Calculated properties

| Crystal | Space group | System | Theory | Remark | Result | experimental value |
|---|---|---|---|---|---|---|
| In3AlSb4 | R3m | - | SCAN | doubtful: it includes the strain energy of another functional's geometry | formation energy -0.17 eV/atom | - |
| Ge3Si | P3m1 | -1.5% biaxial strain in the (0001) plane | PBE | doubtful: the gap is so narrow that the bands may be inverted | hole mass (harmonic mean over directions) 0.074 m_e | - |
| ordered Hf0.125Ti0.875Si0.875Ge0.125 | Pm | (001)-plane biaxial strain: +3% | AM05 | - | calculated band gap 0.00 eV | - |
| AlB3N2As2 | R3m | - | PBEsol | - | formation energy -0.26 eV/atom | - |
| CoCu2Pd3Sn6 | P-3m1 | - | r²SCAN | - | formation energy -0.22 eV/atom | - |
| Al2B3N5 | R3m | - | PBEsol | - | volume 7.7 Å³/atom | - |
| Ga2PAs | P-4m2 | on the lattice of In2PAs | PBE | - | lowest optical phonon at the zone centre (negative if imaginary) 90.24 cm⁻¹ | - |
| CoNi2Cu | C2/m | +2% biaxial strain in the (001) plane | r²SCAN | - | magnetic moment 0.76 μB/atom | - |
| C5Ge6Si | Cm | - | WC | - | density of states within about 0.4 eV of the Fermi level 0.200 states/eV per atom | - |
| Cu7In3 | C2 | +1% uniaxial strain along [010] | PBE | - | lattice constant a 9.319 Å; lattice constant b 4.847 Å; lattice constant c 7.299 Å; density 8.690 g/cm³; mean distance to the nearest neighbour 2.650 Å; shortest distance from In to its first shell of neighbours 2.674 Å | - |
| SiGe | Imm2 | - | Tersoff (force field) | - | bulk modulus 86 GPa | - |
| HfPtSi | Pnma | +1.5% [001] uniaxial strain | PBEsol | - | longest distance from Si to its first shell of neighbours 2.820 Å; mean transverse strain -0.446 % | - |
| Janus SSeSn | P3m1 | (0001)-plane biaxial strain: -0.5% | PET-OMAD-S+D3(BJ) (machine-learned potential) | - | volume 22.2 Å³/atom | - |
| ordered Sc0.5In0.25Al0.25N | Pmmm | - | GW (G₀W₀@PBE) | - | calculated smallest direct gap 1.910 eV | - |
| ordered Zr0.5Ti0.5NCl | Pmm2 | - | PBE+D3(BJ) | - | lowest optical phonon at the zone centre (negative if imaginary) 78.14 cm⁻¹ | - |
| cubic perovskite PbMoO3 | Pm-3m | - | PBE | - | density of states within about 0.2 eV of the Fermi level 0.429 states/eV per atom | - |
| ordered BaZr0.5Ti0.5O3 | P4/mmm | input geometry: Pmm2, No. 25 | PBE | - | formation energy -3.21 eV/atom | - |
| Mg2O6SnTi | P4/mmm | - | PBE | - | electron effective mass 0.28 m_e | - |
| AgI4In | P-3m1 | - | LDA | - | volume 31.8 Å³/atom | - |
| defect chalcopyrite CdGa2S4 | - | - | PBE | - | hole mass (harmonic mean over directions) 0.520 m_e | hole mass = 0.59 m_e (single crystal, 10 K, analysis of measured exciton spectra) |
| Mo2TaW | P2/m | - | PBE | - | density of states within about 0.2 eV of the Fermi level 0.413 states/eV per atom; mean Fermi velocity 7.330 10⁵ m/s; Drude plasma energy (mean over directions) 6.691 eV; resistivity times mean free path, ρλ (mean over directions) 9.784 10⁻¹⁶ Ω m² | - |
| CeRu2Si2 | I4/mmm | (001)-plane biaxial strain: -0.5% | SevenNet-0 (machine-learned potential) | - | energy relative to the unstrained cell 0.671 meV/atom; mean in-plane stress, positive in tension -1.264 GPa | - |
| InLi5P | P4/mmm | at the lattice parameters of Pd5InP | PBE | - | mean distance to the nearest neighbour 2.497 Å; mean distance from the Li site to its first shell of neighbours 2.705 Å | - |
| Co4N | Pm-3m | - | PBE | - | formation energy 0.07 eV/atom | - |
| ZrMoO5 | Pm | -1% biaxial strain in the (010) plane | PBEsol | - | hole mass (harmonic mean over directions) 1.881 m_e; energy relative to the unstrained cell 3.262 meV/atom; mean in-plane stress, positive in tension -3.536 GPa | - |
| CaFe2O4 | Cmcm | - | PBE | - | magnetic moment 1.16 μB/atom | - |
| BaFH | F-43m | - | PET-MAD-S 1.6 (machine-learned potential) | - | longitudinal speed of sound in a polycrystal 4.192 km/s; transverse speed of sound in a polycrystal 2.421 km/s; elastic Debye temperature 294.4 K | - |
| ordered Rh2P0.5As0.5 | R-3m | - | PBEsol | - | density of states within about 0.2 eV of the Fermi level 0.333 states/eV per atom | - |
| B3N4Sc | C2/m | - | rev-vdW-DF2 | - | volume 8.7 Å³/atom | - |
| ordered CdIn1.5Ga0.5O4 | R-3m | - | PBEsol | - | calculated band gap 0.99 eV | - |
| HfO6Zr2 | I4/mmm | - | r²SCAN | - | calculated band gap 3.93 eV | - |
| SrCaVO4 | I4mm | - | PBEsol | - | lattice constant a 3.743 Å; lattice constant c 12.29 Å; density 4.679 g/cm³; mean distance to the nearest neighbour 2.043 Å | - |